Simulation summary

crystal	symmetry	case	experiment	functional	remark	result
GePb5C5Sn	Pmm2, #25	-	-	SevenNet-l3i5 (machine-learned potential)	-	Voigt–Reuss–Hill shear modulus 15.58 GPa; E_Hill 43.32 GPa; Hill-averaged Poisson ratio 0.390; polycrystalline longitudinal sound velocity 3.150 km s⁻¹; polycrystalline transverse sound velocity 1.337 km s⁻¹; Debye temperature from elastic wave velocities 164.6 K
MoPt	Pmma, #51	-1% uniaxial strain along [100]	-	PET-MAD-S 1.6 (machine-learned potential)	-	mean atomic volume 15 Å³/atom
CuAu3Ag2In4Sn2	C2, #5	-	-	HSE06	-	calculated VBM–CBM gap 0.0 eV
Sr3PbH2	Cmcm, #63	on the lattice of Ca3PbH2	-	HISS	-	compression modulus 59 GPa
Mg2AlSi2	Immm, #71	+0.8% uniaxial strain along [010]	-	CHGNet 0.3.0 (machine-learned potential)	-	mean atomic volume 19 Å³/atom
Mn5SeTe4	I-4m2, #119	spins alternating (100) planes	-	HSE06	-	calculated VBM–CBM gap 2.7 eV
Li3MgV2Pd18	I4mm, #107	-	-	r²SCAN	-	net magnetic moment μ 0.1 μB/atom
Re3S3Se2Te	P3m1, #156	-	-	LDA	-	DOS near E_F (about ±0.2 eV) 0.916 states/eV per atom; highest spin moment of any atom 0.000 μB
Ru2PtPdNi4	Pmm2, #25	+1% biaxial strain in the (010) plane	-	r²SCAN	-	DOS near E_F (about ±0.2 eV) 1.669 states/eV per atom; E_strained − E_unstrained 2.113 meV/atom; ⟨σ_∥⟩ (tension positive) 2.691 GPa
ScTeCl	Pmmn	-	-	HSE06+D3	-	calculated direct gap E_g,dir 1.473 eV; Voigt–Reuss–Hill shear modulus 10.30 GPa; E_Hill 26.85 GPa; Hill-averaged Poisson ratio 0.304
Ba2TlVO6	R-3	-	-	r²SCAN	doubtful	CBM effective mass 0.32 m0
GeCO4	I-4, #82	-	-	HSE06	-	formation energy -1.4 eV atom⁻¹
NiCo4	I4/mmm	-	-	MS0	doubtful: it includes the strain energy of another functional's geometry	formation energy -0.2 eV atom⁻¹
VSn2PtSe8	P3m1, #156	-	-	PBEsol	-	DOS near E_F (about ±0.4 eV) 0.368 states/eV per atom; spin polarization around the Fermi energy 57.07 %; highest spin moment of any atom 1.921 μB
Hf2Pt2Se7Te	P3m1, #156	-	-	HSE06	doubtful: the gap is so narrow that the bands may be crossed or inverted	calculated direct gap E_g,dir 1.044 eV
ReCoSi	P-62m	-	-	PBEsol	-	calculated density 12.65 g/cm3; mean nearest-neighbour distance 2.293 Å; lattice parameter along the a axis 5.760 Å; c lattice constant 3.743 Å; mean Re-site bond distance (CN = 15) 2.745 Å
CdZnTe2	P-4m2	+3% uniaxial strain along [110]	-	r²SCAN	-	CBM effective mass 0.10 m0
Pt2Cu2Mn	R-3m	-	-	PBEsol	not the ground state	mean atomic volume 13 Å³/atom
La4MoSbSe2	P2/m, #10	-	-	SevenNet-l3i5 (machine-learned potential)	-	Voigt–Reuss–Hill shear modulus 19.07 GPa; E_Hill 50.64 GPa; Hill-averaged Poisson ratio 0.328; polycrystalline longitudinal sound velocity 3.453 km s⁻¹; polycrystalline transverse sound velocity 1.747 km s⁻¹; Debye temperature from elastic wave velocities 185.7 K
Cs3K3H4F2	C2, #5	-	-	r2SCAN+D3(BJ)-ATM+SOC	doubtful	CBM effective mass 0.82 m0
La3Cu2Ge4	C2/m, #12	+2.4% uniaxial strain along [100]	-	PBEsol	-	DOS near E_F (about ±0.2 eV) 0.442 states/eV per atom; E_strained − E_unstrained 4.365 meV/atom; uniaxial stress (+ tensile, − compressive) 2.865 GPa
Mo4Ge3Sn	Amm2, #38	at 1 GPa	-	HSE06	-	DOS near E_F (about ±0.2 eV) 0.556 states/eV per atom
r-TiAl2	-	-2.4% biaxial strain in the (100) plane	unstrained TiAl2 (Cmmm): volume 16.09 Å³/atom (diffraction)	EAM (force field)	-	mean atomic volume 16 Å³/atom
lead(II) pyrophosphate (Pb2P2O7)	C2/m, #12	-	-	MACE-MPA-0 (machine-learned potential)	without LO-TO splitting	maximum zone-center phonon frequency (no LO-TO splitting) 1009 cm-1
Mn3Pt	Pm-3n, #223	spins parallel	-	LDA	-	net magnetic moment μ 0.3 μB/atom
molybdenum mononitride (MoN)	Pnma, #62	-	MoN (P63mc): volume 10.01 Å³/atom (diffraction)	r²SCAN	-	mean atomic volume 10 Å³/atom
Cu2CdGeS2Te2	Fmm2	-	-	r²SCAN	-	mean atomic volume 24 Å³/atom
BaEu2Cu6Al3	C2/m	+1.2% biaxial strain in the (010) plane	-	PBEsol	-	maximum first-shell bond length around copper 2.659 Å; strain component in the direction normal to (010) -0.523 %
LaC2	Fm-3m	-	LaC2 (I4/mmm): band gap 0 eV (a metal, no gap)	HSE06	-	calculated VBM–CBM gap 0.0 eV
Sr2AgHgBi2	P3m1, #156	+1.5% biaxial strain in the (0001) plane	-	MS1	-	calculated VBM–CBM gap 0.0 eV
ScSn2N3	P-3m1, #164	-	-	PBEsol	without LO-TO splitting	maximum zone-center phonon frequency (no LO-TO splitting) 504 cm-1
LaZrN2	R-3m, #166	+1.5% biaxial strain in the (0001) plane	-	r²SCAN	-	strain component in the direction normal to (0001) -1.074 %